Computed values

Ni2CuAl4 [R-3m, rhombohedral] / DFT-LDA / N(E) within ~0.2 eV of E_F: 0.342 states/eV per atom
Mn2Ga3 [P-3m1, trigonal], -1.2% (0001) biaxial strain / MS2 / N(E) within ~0.2 eV of E_F: 0.669 states/eV per atom / spin polarisation near the Fermi level: 27.20 % / maximum local spin moment: 1.816 Bohr magnetons
Na2InGaTe4 [I-42m, tetragonal] / PET-OMAD-S (machine-learned potential) (remark: without LO-TO splitting) / highest phonon wavenumber at q = 0 (without LO–TO splitting): 217 cm-1
ZnAg [Fd-3m, cubic] / r2SCAN meta-GGA / ρ: 9.126 g cm⁻³ / avg. NN distance r_NN: 2.814 Å / unit cell dimension a: 7.960 Å / mean bond length between the Zn site and its 12 nearest neighbours: 2.814 Å
tetragonal pentaerythritol (C5H12O4), external pressure of 2 GPa / r²SCAN+D3(BJ) / hole effective mass (harmonic mean over directions): 2.400 m₀
Pt3AgGa2 [P4/mmm] / DFT (PBEsol) / minimum optical phonon frequency ω_min at the Γ point (imaginary modes negative): 29.75 cm-1 / optical reflectivity at a wavelength of 589 nm: 52.79 % / real part of the complex refractive index at 589 nm: 2.909 / k (589 nm): 3.061 / real part of the complex refractive index at 193 nm: 2.194 / k (193 nm): 1.883
BaScSiF [P4/nmm, tetragonal] / DFT-LDA / E_form: -1.92 eV per atom
Sr2Cu2MgO2Se2 [I4/mmm, tetragonal], external pressure of 16 GPa / DFT (PBEsol) / hole effective mass (harmonic mean over directions): 0.469 m₀
RuCo2PtRh2Al6 [Pmm2, orthorhombic] / HSEsol / volume: 12.4 Å³/atom
HfNbMo2S8 [P-6m2, hexagonal] / HSE06+D3(BJ) / E_form: -1.19 eV per atom
CdTiO3 [Pmc21] / rSCAN / theoretical direct gap E_g,dir: 2.845 eV [observed: CdTiO3 (Pnma): band gap = 2.8 eV (powder, diffuse reflectance)]
LaPtPb2 [P4/nmm, tetragonal] / SevenNet-0 (machine-learned potential) (remark: doubtful: it relaxed to a cell whose proportions differ from the given one's by over 8%) / E_form: -0.61 eV per atom
Ag9Au [Pmmm, orthorhombic] / PET-MAD-S 1.6 (machine-learned potential) / bulk modulus: 88 GPa
beta-quartz silica / DFT-LDA / theoretical direct gap E_g,dir: 5.688 eV [observed: SiO2 (P42/mnm): optical gap = 8.75 eV (single crystal, 290 K, optical absorption threshold)]
FeCoNi [P3m1, trigonal], with the lattice vectors of RuCoNi / r2SCAN meta-GGA / N(E) within ~0.2 eV of E_F: 0.970 states/eV per atom / spin polarisation near the Fermi level: -71.59 % / maximum local spin moment: 2.941 Bohr magnetons
Al2AgAuO4 [P-6m2, hexagonal] / SevenNet-l3i5 (machine-learned potential) / E_form: -1.93 eV per atom
Gd4BiSbN4 [P4/mmm, tetragonal], with the lattice vectors of Gd4BiSbO4 / HISS / theoretical band gap: 0.00 eV
Ba2UCdO6 [Fm-3m, cubic] / HSE06 hybrid DFT / theoretical direct gap E_g,dir: 3.661 eV
Sc2TiInO6 [R3], at 2 GPa / DFT (PBEsol) / N(E) within ~0.2 eV of E_F: 0.415 states/eV per atom / spin polarisation near the Fermi level: 71.74 % / maximum local spin moment: 0.638 Bohr magnetons
C4H4N2O3 [P-1, triclinic] / HSE06+D3 / theoretical direct gap E_g,dir: 3.888 eV
Ag3Cl5 [C2/m, monoclinic], +2% [010] uniaxial strain / HSE06 hybrid DFT / theoretical band gap: 0.00 eV
CdCrSi4O10 [P4/ncc, tetragonal] / r2SCAN meta-GGA / minimum optical phonon frequency ω_min at the Γ point (imaginary modes negative): 21.63 cm-1
MnFeZn4 [Immm, orthorhombic] / HSE12 / volume: 14.8 Å³/atom
YNi4B [P6/mmm], at 5 GPa / r²SCAN+rVV10 / N(E) within ~0.4 eV of E_F: 0.539 states/eV per atom
Ta4AlGa [Cmmm, orthorhombic] / DFT (PBEsol) (remark: doubtful: two programs disagree under PBEsol) / k (589 nm): 3.138
CrNi [Pm-3m, cubic] / r2SCAN meta-GGA / maximum local spin moment: 3.266 Bohr magnetons
ScZn3AlO6 [R3m, rhombohedral], external pressure of 1.5 GPa / r2SCAN meta-GGA / unit cell dimension a: 3.212 Å / lattice constant c: 41.11 Å / ρ: 4.936 g cm⁻³ / avg. NN distance r_NN: 1.940 Å / minimum first-shell coordination distance d_min of Al: 1.855 Å / d_max from Al to its first coordination shell: 1.883 Å
Mg2Zn3Se5 [Imm2], on the lattice of Mg2Zn3S5 / DFT (PBEsol) / theoretical band gap: 2.26 eV
RuCo2Ni2 [C2/m] / vdW-DF2 / N(E) within ~0.2 eV of E_F: 1.591 states/eV per atom / spin polarisation near the Fermi level: -26.15 % / maximum local spin moment: 1.618 Bohr magnetons
AgSn4 [Ccce, orthorhombic] / DFT (PBEsol) (remark: without LO-TO splitting) / highest phonon wavenumber at q = 0 (without LO–TO splitting): 149 cm-1
LuBiH2O2S2 [Pm, monoclinic] / LAK / electron band mass: 0.61 m₀
ScAl2GaN4 [Cmmm, orthorhombic] / HSE06 hybrid DFT / electron band mass: 0.51 m₀